Crystal, Symmetry, Case, measured, Theory, Remark, Result
hexagonal AlTi₃B₂, "P6₃/mmc, #194", in the Ti₃AlC₂ lattice, -, PBE, -, electronic density of states near the Fermi level (within about 0.4 eV) 0.650 states/eV per atom
tetragonal In₄SbAs₂P, "P4̄2m, #111", -1% equibiaxial strain in (110), -, PBEsol, -, a-axis lattice constant 6.149 Å; length of lattice vector c 6.070 Å; crystal density 5.514 g/cm³; nearest-neighbor distance averaged over all atoms 2.612 Å; d_min(As–first shell) 2.636 Å; d_max from As to its first coordination shell 2.646 Å
hexagonal Al₂B₂N₃P, "P6̄m2, #187", -, -, r2SCAN+D3(BJ), -, V/N 13.1 Å³ per atom
Sr2RuSnO6, I4/m, at 10 GPa, -, PBEsol, -, a-axis lattice constant 5.467 Å; length of lattice vector c 7.999 Å; crystal density 6.821 g/cm³; nearest-neighbor distance averaged over all atoms 2.071 Å; d_min(O–first shell) 1.958 Å; d_max from O to its first coordination shell 2.036 Å
CaHfNi2C2, P-4m2, -1% biaxial strain in the (001) plane, -, AM05, -, electronic density of states near the Fermi level (within about 0.2 eV) 0.457 states/eV per atom; strain-induced change in total energy 3.672 meV/atom; half-trace of the in-plane stress tensor (compression negative) -4.146 GPa
hexagonal InTe, "P6̄m2, #187", +0.75% equibiaxial strain in (0001), -, PET-OMat-S+D3(BJ) (machine-learned potential), -, strain-induced change in total energy 0.808 meV/atom; half-trace of the in-plane stress tensor (compression negative) 0.462 GPa
hexagonal AgLa₃GeS₇, "P6₃, #173", +1% equibiaxial strain in (0001), -, PBE, -, V/N 23.7 Å³ per atom
Mo4Se4TeS3, Cm, -, -, LDA, doubtful, me* 0.58 mₑ
tetragonal SnCs₂GeI₆, "P4/m, #83", -3% axial strain along [001] at fixed cross-section, -, PBE, -, uniaxial normal stress (compression negative) -1.234 GPa
orthorhombic Si₂N₂O, "Cmc2₁, #36", +3% equibiaxial strain in (001), unstrained Si2N2O (Cmc21): volume = 11.82 Å³/atom (diffraction), PBE+D3(BJ), -, V/N 12.4 Å³ per atom
rhombohedral TiBaO₃, -, -1.2% equibiaxial strain in (0001), "unstrained TiBaO3 (P4mm): smallest direct gap = 3.05 eV (298 K, optical absorption)", r2SCANh, -, theoretical smallest valence-to-conduction band gap at the same k-point 4.053 eV
cubic Laves phase Au₂Na, -, at a pressure of 10 GPa, -, LDA (VWN), -, theoretical band gap Eg 0.00 eV